GdN (Fm-3m), -1% biaxial strain in the (110) plane by PET-OMat-S (machine-learned potential) → cell volume per atom 15.3 A^3/atom [expt.: unstrained GdN (Fm-3m): volume = 15.62 Å³/atom (diffraction)]
rhombohedral AgAu3O2 (R-3m, No. 166), +1.5% (0001) biaxial strain by HSE06@PBE → calculated band-gap energy 1.65 eV
trigonal AgAlNi2 (P3m1, No. 156), under biaxial strain of -3.6% in the (10-10) plane, other dimensions fixed by EAM (force field) → strain energy 29.63 meV per atom, ⟨σ∥⟩ (tension positive) -9.771 GPa
monoclinic Co2CuRu (Cm, No. 8) by LDA → magnetic moment 0.73 μB/atom
trigonal Cd3Se2Te (P3m1, No. 156), uniaxial strain ∥ [0001]: +2.25%, transverse dimensions constant by PBE (remark: doubtful: so small a gap may close between the k-points) → calculated band-gap energy 0.09 eV
Cd3MnTe4 (Pmm2), +3% biaxial strain in the (001) plane by r2SCAN+rVV10 → magnetic moment 0.00 μB/atom
LiGdOS (P4/nmm), -0.5% biaxial strain in the (001) plane by PBE → a-axis lattice constant 3.860 Å, length of lattice vector c 8.653 Å, ρ_calc 5.467 g/cc, average nearest-neighbor distance ⟨dNN⟩ 2.345 Å, shortest bond length from S to its first coordination sphere 2.425 Å, largest S–ligand distance in the first coordination shell 2.425 Å
hexagonal close-packed palladium by PBE → softest optical mode frequency at q = 0 (negative if unstable) 75.54 1/cm
LiCuF2 (P4/mmm) by PBE → a-axis lattice constant 3.286 Å, length of lattice vector c 4.111 Å, ρ_calc 4.058 g/cc, average nearest-neighbor distance ⟨dNN⟩ 2.056 Å
Fe4CoMn (Pm) by PBEsol → ρ_calc 8.627 g/cc, average nearest-neighbor distance ⟨dNN⟩ 2.407 Å, a-axis lattice constant 2.408 Å, unit cell dimension b 3.938 Å, length of lattice vector c 6.846 Å, angle between the a and c axes of the conventional cell 90.04 °
orthorhombic AlCo3 (Immm, No. 71) by PBEsol → calculated band-gap energy 0.00 eV
Fe2ZrSi2 (I4/mmm), +1.2% biaxial strain in the (001) plane by PBEsol → density of electronic states g(E) within roughly 0.2 eV on either side of the Fermi level 0.716 states/eV per atom, strain energy 2.853 meV per atom, ⟨σ∥⟩ (tension positive) 3.073 GPa
tetragonal Co9NbTaTi (P4mm, No. 99), +1% (001) biaxial strain by PBE → cell volume per atom 11.9 A^3/atom
CaMgNCl (I-4m2) by HSE06@PBE → calculated band-gap energy 2.49 eV
tetragonal Cu2ScTi (P4/mmm, No. 123), -1.2% (001) biaxial strain by LDA → density of electronic states g(E) within roughly 0.2 eV on either side of the Fermi level 1.202 states/eV per atom, average band velocity magnitude at EF 2.275 10⁵ m/s, electron spin polarization in an energy window around EF 11.92 %, maximum local spin moment 0.346 μB
D022 titanium trialuminide by PBE → cell volume per atom 15.9 A^3/atom
monoclinic AlGeO6Si (P2, No. 3), -1.6% (001) biaxial strain by PBEsol → density of electronic states g(E) within roughly 0.2 eV on either side of the Fermi level 0.761 states/eV per atom
Fe7Co (Cmmm) by MEAM (force field) → softest optical mode frequency at q = 0 (negative if unstable) 40.51 1/cm
CdGeI4, two-dimensional structure by PBEsol → softest optical mode frequency at q = 0 (negative if unstable) 39.74 1/cm
orthorhombic Li2CrO4 (lithium chromate) (Cmcm, No. 63) by LDA → calculated lowest direct band-gap energy E_dir 2.469 eV
Bi2PbHfO6 (Pmm2) by SCAN → calculated band-gap energy 1.06 eV
rhombohedral AsILuRb (R3m, No. 160) by MACE-MPA-0 (machine-learned potential) → cell volume per atom 34.5 A^3/atom
Pd2Si (P-62m), -1% biaxial strain in the (0001) plane by LDA → a-axis lattice constant 6.351 Å, length of lattice vector c 3.482 Å, ρ_calc 9.868 g/cc, average nearest-neighbor distance ⟨dNN⟩ 2.419 Å, shortest bond length from Si to its first coordination sphere 2.368 Å, largest Si–ligand distance in the first coordination shell 2.616 Å [expt.: unstrained Pd2Si (Fe2P type, P-62m): a = 6.493 Å; unstrained Pd2Si (P-62m): density = 9.59 g/cm³]
Be5Sc (P6/mmm) by PET-OMAD-S (machine-learned potential) → G_Hill 97.07 GPa, isotropic Young's modulus in the Voigt–Reuss–Hill (VRH) scheme 220.9 GPa, single-crystal elastic constant C11 199.5 GPa, single-crystal elastic constant C12 57.13 GPa, single-crystal elastic constant C13 39.50 GPa, single-crystal elastic constant C33 244.8 GPa